{"formula": "cadmium manganese telluride (Cd4MnTe5)", "sg": "Imm2, no. 44", "xc": "MACE-MPA-0 (machine-learned potential)", "enthalpy of formation [eV atom⁻¹]": -0.43}
{"formula": "calcium indium selenide (CaIn2Se4)", "sg": "I-4, no. 82", "xc": "PET-MAD-S 1.6+D3(BJ) (machine-learned potential)", "lowest zone-centre optic mode frequency (negative when imaginary) [cm⁻¹]": 72.07}
{"formula": "Zn3P2O8", "sg": "C2/c, no. 15", "xc": "DFT (PBEsol)", "remark": "doubtful: it includes the strain energy of another functional's geometry", "enthalpy of formation [eV atom⁻¹]": -2.01, "measured": "Zn3P2O8 (phase not stated): formation enthalpy -2892 kJ/mol, or -2.306 eV/atom (298 K)"}
{"formula": "wurtzite BiIn", "xc": "DFT-LDA", "remark": "doubtful: it includes the strain energy of another functional's geometry", "E − E(Immm) [meV per atom]": 46.18}
{"formula": "Al2TeSe", "case": "two-dimensional structure", "xc": "PBEsol+D3(BJ)", "E_vac − E_CBM [eV]": 3.78}
{"formula": "tantalum niobium nitride (TaNbN)", "sg": "Cm, no. 8", "case": "under uniaxial strain of +1.6% in the [100] direction", "xc": "MACE-MPA-0 (machine-learned potential)", "total energy per atom referenced to zero strain [meV per atom]": 2.949, "axial stress under uniaxial loading (tensile positive) [GPa]": 4.351}
{"formula": "BaCrO2", "sg": "P4/mmm", "case": "-1% biaxial strain in the (001) plane", "xc": "PET-OMat-S (machine-learned potential)", "total energy per atom referenced to zero strain [meV per atom]": 2.803, "⟨σ_∥⟩ (tension positive) [GPa]": -2.732}
{"formula": "AlSc2Ga3PN5", "sg": "P3, no. 143", "case": "under biaxial strain of +3% in the (11-20) plane", "xc": "mBJ", "theoretical smallest valence-to-conduction band gap at the same k-point [eV]": 3.086}
{"formula": "barium cobalt fluoride (BaCo2F8)", "sg": "I4/mmm, no. 139", "xc": "PBE+U", "enthalpy of formation [eV atom⁻¹]": -2.73}
{"formula": "Fe5Ni", "sg": "C2/m", "xc": "MEAM (force field)", "compression modulus [GPa]": 172}
{"formula": "Al4N3As", "sg": "P3m1, no. 156", "xc": "DFT (PBEsol)", "enthalpy of formation [eV atom⁻¹]": -0.97}
{"formula": "barium hafnium zirconium oxide (Ba2HfZrO6)", "sg": "P4/mmm, no. 123", "case": "under uniaxial strain of -1% in the [110] direction", "xc": "DFT (PBEsol)", "volume per atom [Å3/atom]": 14.4}
{"formula": "lead bismuth selenide (Pb7Bi4Se13)", "sg": "C2/m, no. 12", "case": "under uniaxial strain of -1% in the [100] direction", "xc": "PET-OMAD-S (machine-learned potential)", "volume per atom [Å3/atom]": 28.5, "measured": "unstrained Pb7Bi4Se13 (C2/m): volume 28.43 Å³/atom (100 K, diffraction)"}
{"formula": "magnesium manganese iron oxide (Mg3MnFeO5)", "sg": "Cm, no. 8", "xc": "r2SCAN meta-GGA", "net magnetization [μB per atom]": 0.00}
{"formula": "InAlSb2", "sg": "P-4m2", "xc": "PBE0", "theoretical band gap [eV]": 1.96}
{"formula": "TiTaTe4", "sg": "P-3m1", "case": "-4.5% uniaxial strain along [11-20], other dimensions held", "xc": "DFT-LDA", "theoretical band gap [eV]": 0.00}
{"formula": "AlBCO", "case": "sheet", "xc": "DFT-LDA", "lowest zone-centre optic mode frequency (negative when imaginary) [cm⁻¹]": 131.7}
{"formula": "zirconium titanium nitride (ZrTi2N3)", "sg": "I4/mmm, no. 139", "case": "under biaxial strain of -1% in the (001) plane", "xc": "DFT (PBE)", "D(E) averaged from about 0.2 eV below to about 0.2 eV above E_F [states/eV per atom]": 0.385, "total energy per atom referenced to zero strain [meV per atom]": 4.153, "⟨σ_∥⟩ (tension positive) [GPa]": -6.549}
{"formula": "copper oxide (Cu2O)", "sg": "Pn-3m, no. 224", "case": "under uniaxial strain of +1% in the [111] direction", "xc": "PET-OMat-S (machine-learned potential)", "remark": "without LO-TO splitting", "highest-frequency Γ mode without LO–TO splitting [cm⁻¹]": 621, "measured": "unstrained Cu2O (Pn-3m): highest zone-centre phonon 79 meV (Γ4- (Γ15-) mode)"}
{"formula": "yttrium titanium oxide (YTiO3)", "sg": "Pm-3m, no. 221", "xc": "PBE+U", "volume per atom [Å3/atom]": 11.8, "measured": "YTiO3 (Pnma): volume 11.55 Å³/atom (293 K, diffraction)"}
{"formula": "Ge4NH4Cl", "case": "two-dimensional structure", "xc": "DFT (PBEsol)", "remark": "doubtful", "E_vac − E_VBM [eV]": 4.63}
{"formula": "hafnium titanium silicide (HfTi3Si4)", "sg": "Pmmm, no. 47", "case": "+2% axial strain along [010] at fixed cross-section", "xc": "DFT (PBEsol)", "D(E) averaged from about 0.2 eV below to about 0.2 eV above E_F [states/eV per atom]": 0.578, "total energy per atom referenced to zero strain [meV per atom]": 2.557, "axial stress under uniaxial loading (tensile positive) [GPa]": 2.790}
{"formula": "Pb3Se2Te", "sg": "Immm, no. 71", "xc": "revTPSS", "theoretical band gap [eV]": 0.37}
{"formula": "In2B2AlP5", "sg": "Cm, no. 8", "xc": "SevenNet-l3i5 (machine-learned potential)", "enthalpy of formation [eV atom⁻¹]": -0.18}